Simulation summary

We ran DFT (PBE) on rhombohedral MoAl₅ (space group R3̄c) and found that its volume per atom is 15.5 Å3/atom. In the lab, it shows a volume of 15.47 Å³/atom (diffraction). When rhombohedral Sb₄Te₂Se (space group R3̄m) is calculated with DFT (PBE), the volume per atom is 32.3 Å3/atom. We ran MACE-MPA-0+D3(BJ) (machine-learned potential) on trigonal ScInGa₂O₆ (space group P3̄m1) (-2% biaxial strain in the (10-10) plane) and found that its volume per atom is 11.2 Å3/atom. We ran DFT-LDA on monoclinic Sn₂OF₂ (space group C2/m) (-1.5% uniaxial strain along [001]) and found that its volume per atom is 17.1 Å3/atom. Measurements on unstrained Sn2OF2 (C2/m) find a volume of 18.87 Å³/atom (diffraction). We ran DFT (PBEsol) on monoclinic ThTi₂O₆ (thorium titanate) (space group C2/c) (-1% uniaxial strain along [010]) and found that its volume per atom is 11.9 Å3/atom. In the lab, unstrained ThTi2O6 (C2/c) shows a volume of 12.07 Å³/atom (diffraction). When orthorhombic Y₂Sc₂InGa₂N₇ (space group Imm2) (+1% biaxial strain in the (010) plane) is calculated with DFT (PBEsol), the volume per atom is 12.0 Å3/atom. We ran PBE+D3 on Li3Ag (space group Fm-3m) and found that its volume per atom is 15.4 Å3/atom. When hexagonal AgLi₂CuS₂ (space group P6̄m2) is calculated with DFT (PBEsol), the volume per atom is 15.6 Å3/atom.